Computed values

DFT-PBEsol predicts that TlScTe2 in R-3m has an average volume per atom of 30 Å3/atom. PET-OMat-S+D3(BJ) (machine-learned potential) predicts that trigonal ordered GaSb0.5As0.5 in No. 156 (P3m1-type order, 12% pairs of dissimilar atoms) has an average volume per atom of 26 Å3/atom. PET-MAD-S 1.6 (machine-learned potential) gives orthorhombic Sn4C3Ge in No. 38 an average volume per atom of 19 Å3/atom. DFT (LDA) predicts that monoclinic ordered SnS0.75Se1.25 in No. 8 (+2% (100) biaxial strain) has an average volume per atom of 24 Å3/atom. DFT-PBEsol gives omega-phase niobium an average volume per atom of 18 Å3/atom. In experiments on Nb (Im-3m), the volume is 17.98 Å³/atom (diffraction). DFT-PBEsol predicts that tetragonal ZrCuPb2 in No. 129 has an average volume per atom of 21 Å3/atom. DFT-PBEsol predicts that orthorhombic MgZn2O3 in No. 36 (+1.5% (001) biaxial strain) has an average volume per atom of 12 Å3/atom. SevenNet-0 (machine-learned potential) predicts that tetragonal HfSnC2O8 in No. 119 (at 1.5 gigapascals) has an average volume per atom of 10 Å3/atom. PBE+D3(BJ) predicts that hexagonal Cu2Cd5 in No. 194 has an average volume per atom of 18 Å3/atom. DFT-r2SCAN gives monoclinic VW3MoC4N in No. 8 (uniaxial [100] strain of +2.25%) an average volume per atom of 10 Å3/atom. PET-MAD-S 1.6 (machine-learned potential) predicts that HfTiO4 in I-4m2 (-2.4% biaxial strain in the (001) plane) has an average volume per atom of 13 Å3/atom. SevenNet-l3i5 (machine-learned potential) predicts that tetragonal GeSb2Se2Te2 in No. 119 has an average volume per atom of 29 Å3/atom. DFT-r2SCAN gives inverse perovskite Ba3PbO an average volume per atom of 34 Å3/atom. In experiments on it, the volume is 32.54 Å³/atom (diffraction). DFT-r2SCAN gives B2 PdAl in Pm-3m an average volume per atom of 14 Å3/atom. PET-OMat-S+D3(BJ) (machine-learned potential) predicts that rhombohedral SrMgSe2 in No. 166 (-1.5% (0001) biaxial strain) has an average volume per atom of 24 Å3/atom. PET-OMat-S (machine-learned potential) gives rutile-type ZrO2 in P42/mnm an average volume per atom of 13 Å3/atom. As measured, ZrO2 (P21/c) has a volume of 11.88 Å³/atom (diffraction). SevenNet-l3i5 (machine-learned potential) gives trigonal InPO4 (indium phosphate) in No. 152 an average volume per atom of 15 Å3/atom. Measurements on InPO4 (Cmcm) find a volume of 11.75 Å³/atom (diffraction). AM05 gives rhombohedral CdZrO3 (cadmium zirconate) in No. 161 (+0.5% (10-10) biaxial strain) an average volume per atom of 13 Å3/atom. SCAN gives NaNbN2 in R-3m (+2% biaxial strain in the (0001) plane) an average volume per atom of 12 Å3/atom. DFT-PBEsol predicts that monoclinic ordered Cd0.25Hg0.75Se0.5Te0.5 in No. 6 (-2.4% (001) biaxial strain) has an average volume per atom of 31 Å3/atom. DFT-PBEsol gives trigonal SnO2 (tin dioxide) in No. 152 an average volume per atom of 16 Å3/atom. Experimentally, SnO2 (P42/mnm) has a volume of 11.92 Å³/atom (diffraction). MACE-MPA-0 (machine-learned potential) gives orthorhombic ZrFeH2 in No. 65 an average volume per atom of 9 Å3/atom. PBE+U predicts that tetragonal EuCo9Sn2 in No. 141 has an average volume per atom of 14 Å3/atom. DFT-PBEsol predicts that 6H-zinc sulfide in No. 186 (P63mc starting geometry (form 2)) has an average volume per atom of 19 Å3/atom. In experiments on ZnS (10-layer polytype, P63mc), the volume is 19.76 Å³/atom (diffraction). r2SCAN+D3(BJ)-ATM predicts that β-indium monoselenide in No. 194 has an average volume per atom of 30 Å3/atom. DFT-PBE predicts that tetragonal Mn3SiC in No. 140 has an average volume per atom of 11 Å3/atom. PW91 gives AgAsO2 in C2 (+1% uniaxial strain along [001]) an average volume per atom of 18 Å3/atom. DFT-PBE predicts that Y2Sc2GaN5 in I4/mmm has an average volume per atom of 13 Å3/atom. DFT-PBE gives orthorhombic InAuO in No. 67 (at 3 gigapascals) an average volume per atom of 20 Å3/atom. DFT-PBEsol predicts that trigonal CoAl (cobalt aluminide) in No. 164 has an average volume per atom of 12 Å3/atom. EAM (force field) predicts that monoclinic NiAu in No. 12 (-3% (100) biaxial strain) has an average volume per atom of 14 Å3/atom. MACE-MPA-0 (machine-learned potential) gives monoclinic YGaAl4N6 in No. 8 (+1.5% (100) biaxial strain) an average volume per atom of 12 Å3/atom.